trimagnesium diphosphide [P-3m1], (11-20) surface plane, d_slab = 12.4 Å by PBE → calculated band gap 0.96 eV; vs experimental value: bulk Mg3P2 (Ia-3): band gap 1.6 eV (approximate value)
Ge2SiN4 [P21/m], (010) surface, 4.6 Å film by PBEsol → electron affinity 5.51 eV
SnAuCu [I4/mmm] by MACE-MPA-0 (machine-learned potential) → volume 18.9 Å³/atom
ordered PtGe0.5Si0.5 [Pmc21] by PET-MAD-S 1.6 (machine-learned potential) → formation energy -0.57 eV/atom
L10 FePt [P4/mmm], neutral H in an interstitial position, periodic cell with 32 atoms by PBEsol (remark: not the ground state; doubtful) → largest spin moment on one atom 2.806 μB
AlTi3HfN3 [P-3m1] by LDA → lattice constant a 2.995 Å, lattice constant c 23.50 Å
magnesium titanium trioxide, (0001) surface slab, thickness ~9 Å, Sr replacing the outermost Mg atoms by HSE03 → calculated band gap 3.15 eV
PtMnSb [F-43m], (110) surface plane, d_slab = 6.6 Å by PBE → work function 4.54 eV
potassium metatantalate [Pm-3m], Ti at the Ta position, 1/8 substitution by PBE (remark: doubtful: it includes the strain energy of another functional's geometry) → substitution energy 1.93 eV
AlInS3 [Cm] by PBE+D3(BJ) (remark: without LO-TO splitting) → highest zone-center phonon frequency 426 cm-1
MgSiTe3 [R3m], Al at the Si position, 1/7 substitution by rVV10 → lattice constant a 3.991 Å, lattice constant c 31.03 Å, mean distance from the doped site to its 6 nearest neighbours 2.840 Å, change in volume per atom 0.160 %
Ga3AlN4 [P-43m], Si substituting for Al, 1 in 4 by r2SCAN → substitution energy 2.49 eV
sodium tetrathiotantalate [P-43m], neutral Ta vacancy, periodic cell with 32 atoms by r2SCAN (remark: doubtful: the run may have ended in a false, metastable or unconverged electronic or spin state) → calculated gap between filled and empty levels 0.000 eV
In3PAsSb [Imm2] by PET-OMAD-S (machine-learned potential) → volume 29.2 Å³/atom
Ga2InYO6 [R3] by PBE → lattice constant a 5.406 Å, lattice constant c 14.24 Å
PdAuCuSn2 [P3m1] by PBEsol → lowest optical phonon at the zone centre (negative if imaginary) 22.11 cm⁻¹
In3GaO6 [R3] by PBE → lattice constant a 5.448 Å, lattice constant c 14.43 Å
Si5CGe4 [Imm2] by PET-OMat-S (machine-learned potential) → formation energy 0.14 eV/atom
cubic aluminum monophosphide by r2SCAN → volume 20.6 Å³/atom
GaInS3 [R32], (10-10) surface plane, d_slab = 7.3 Å by HSE06@PBE → calculated smallest direct gap 2.453 eV; vs experimental value: bulk GaInS3 (P61): band gap 2.73 eV (imaging spectroscopic ellipsometry)
carbon [R-3], (10-11) surface plane, hydrogen-terminated film, 7.1 Å thick by HSE06@PBE → electron affinity 0.81 eV
chromium silicon tritelluride [R-3], two-dimensional structure, 1L by rev-vdW-DF2 → mean distance to the nearest neighbour 2.536 Å, height between the outermost atoms 3.447 Å, lattice constant a 6.784 Å
AuCsSe [Cmcm], neutral interstitial Cs, periodic cell with 24 atoms by PBEsol → calculated widest gap near the Fermi level 1.420 eV, calculated gap between filled and empty levels 0.000 eV
TiGeSi [Fdd2], (100) surface, 6.1 Å film by PBEsol → work function 4.07 eV